Calculated properties

## rhombohedral indium monoselenide
vdW-DF-cx results
bulk modulus: 28 GPa
measured: bulk modulus = 24 GPa (3-layer polytype, single crystal, single-crystal X-ray diffraction under pressure)